DFT results

According to rSCAN, orthorhombic TiPtSi4 in Amm2 (on the lattice of TiNiSi4) has a calculated bandgap of 0.0 eV.
At the RPBE level, tetragonal Pb4SnSe5 in I4/mmm (-2% biaxial strain in the (001) plane) shows an energy difference ΔE with respect to the unstrained lattice of 9.226 meV/atom and a mean biaxial stress (tension positive) of -2.525 GPa.
At the DFT (PBE) level, cubic TiSiO4 in F-43m shows a mean atomic volume of 21 Å³/atom.
According to PBE+D3(BJ), monoclinic CdGeI4 in Pm (-0.75% uniaxial strain along [010]) has an a-axis lattice constant of 7.311 Å, a lattice parameter b of 4.204 Å, a unit cell dimension c of 20.64 Å, a mass per unit volume of 5.440 g/cm3, an average nearest-neighbor distance of 2.997 Å and a smallest first-neighbour distance of iodine of 2.995 Å.
At the PET-OMAD-S (machine-learned potential) level, trigonal SiC in P3m1 (-1.5% biaxial strain in the (10-10) plane) shows an energy difference ΔE with respect to the unstrained lattice of 7.980 meV/atom and a mean biaxial stress (tension positive) of -8.342 GPa.
According to DFT (PBEsol), monoclinic SnSiO4 in P2 (at 3 GPa) has an a-axis lattice constant of 5.634 Å, a lattice parameter b of 4.128 Å, a unit cell dimension c of 9.497 Å, a mass per unit volume of 4.803 g/cm3, an average nearest-neighbor distance of 1.724 Å and a smallest first-neighbour distance of oxygen of 1.605 Å.
At the GFN1-xTB (tight binding) level, trigonal In5GaN6 in P3m1 (-3% biaxial strain in the (0001) plane) shows an energy difference ΔE with respect to the unstrained lattice of 13.76 meV/atom and a mean biaxial stress (tension positive) of -4.495 GPa.
In the lab, unstrained CuTaN2 (R-3m) shows a volume of 12.38 Å³/atom (293 K, diffraction). At the r2SCAN meta-GGA level, delafossite CuTaN2 in R-3m (-1% uniaxial strain along [1-100]) shows a mean atomic volume of 12 Å³/atom.
At the DFT (PBEsol) level, tetragonal LaAgOSe in I41md shows a mean atomic volume of 20 Å³/atom.
According to r²SCAN+rVV10, tetragonal SnSi7 in I-42m has a B0 of 90 GPa.
According to PET-OMat-S (machine-learned potential), cubic Ce3Sn in Pm-3m (on the lattice of La3Sn) has a frequency of the lowest Γ-point optical mode (negative values denote imaginary frequencies) of 81.67 cm-1.
At the rVV10 level, tetragonal SnGeS2 in P4mm shows a me* of 0.28 m0.
At the DFT-LDA level, orthorhombic MoW3S8 in Imm2 (-1% biaxial strain in the (010) plane) shows a mean atomic volume of 17 Å³/atom.
At the PET-OMAD-S (machine-learned potential) level, tetragonal Sc2GaAlN4 in P4/mmm shows an elastic modulus C44 of 165.3 GPa, a Hill-averaged Poisson ratio of 0.208, a longitudinal acoustic velocity (polycrystalline average) of 9.319 km/s, a transverse acoustic velocity vT in polycrystalline form of 5.658 km/s and a Debye temperature (elastic) of 859.0 K.
At the PET-MAD-S 1.6 (machine-learned potential) level, cubic Pb2ZrNbO6 in Fm-3m (+2.4% biaxial strain in the (001) plane, other dimensions held) shows an energy difference ΔE with respect to the unstrained lattice of 19.68 meV/atom and a mean biaxial stress (tension positive) of 8.945 GPa.
At the DFT (PBE) level, TaMoN2 in P-3m1 shows an E_f of -0.7 eV atom⁻¹.
According to DFT (PBE), monoclinic WGePbO6 in P2 (at 2 GPa) has a hole conductivity effective mass (directional harmonic mean) of 2.702 m0.
According to r2SCAN meta-GGA, Sc3InAlN5 in Cm (+3.6% biaxial strain in the (100) plane, other dimensions held) (remark: doubtful) has an energy difference ΔE with respect to the unstrained lattice of 41.64 meV/atom.
According to WC, orthorhombic PtPdFe2 in Pmmm has a magnetic moment per atom of 1.7 μB per atom.
According to SevenNet-l3i5+D3(BJ) (machine-learned potential), orthorhombic Rb2S in Pnma has an E − E(Fm-3m) of -4.76 meV/atom.
At the PBE+D3(BJ) level, hexagonal WSeTe in P63mc (+1.5% biaxial strain in the (0001) plane, other dimensions held) (remark: without LO-TO splitting) shows a highest Γ-point phonon frequency of 275 cm-1.
According to DFT-LDA, orthorhombic Pb2BiNbO6 in Pmm2 has a me* of 0.53 m0.
According to DFT-LDA, rhombohedral TiTaC2 in R-3m (+3% biaxial strain in the (0001) plane) has a density of states within about 0.2 eV of the Fermi energy of 0.309 states/eV per atom and an average vF of 6.282 10⁵ m/s.
At the DFT-LDA level, BaBiO2Cl in Cmcm (+1% biaxial strain in the (001) plane) shows a frequency of the lowest Γ-point optical mode (negative values denote imaginary frequencies) of 78.27 cm-1.
According to SevenNet-0 (machine-learned potential), trigonal PtCoPd in P3m1 has a Hill shear modulus of 65.83 GPa, a VRH-averaged elastic modulus E of 174.2 GPa, an elastic modulus C11 of 311.0 GPa, an elastic modulus C12 of 138.7 GPa, an elastic modulus C13 of 77.12 GPa and an elastic modulus C33 of 279.6 GPa.
In experiments on ZrV2 (Fd-3m), the volume is 17.23 Å³/atom (diffraction). According to RPBE, MgCu2-type ZrV2 has a mean atomic volume of 17 Å³/atom.
According to DFT (PBE), tetragonal Pb3SnRu2O9 in P4/mmm has a magnetic moment per atom of 0.2 μB per atom.
According to DFT (PBEsol), trigonal In5GaN5Sb in P3m1 has an E_f of 0.0 eV atom⁻¹.
According to SevenNet-0+D3(BJ) (machine-learned potential), monoclinic LaLuY2O6 in Pm has a mean atomic volume of 14 Å³/atom.
According to DFT (PBEsol), Zr2AgC in P63/mmc (-0.5% biaxial strain in the (0001) plane) has an a-axis lattice constant of 3.242 Å, a unit cell dimension c of 14.69 Å, a mass per unit volume of 7.510 g/cm3, an average nearest-neighbor distance of 2.460 Å, a smallest first-neighbour distance of carbon of 2.267 Å and a largest C–ligand distance in the first coordination shell of 2.267 Å.
At the DFT-LDA level, C15 ZrCo2 in Fd-3m (on the lattice of ZrCr2) shows a density of states within about 0.2 eV of the Fermi energy of 1.446 states/eV per atom and a largest local spin magnetic moment μ_spin of 0.001 μB.
At the PET-OMAD-S+D3(BJ) (machine-learned potential) level, monoclinic HfGeSiN4 in Pm shows a mean atomic volume of 12 Å³/atom.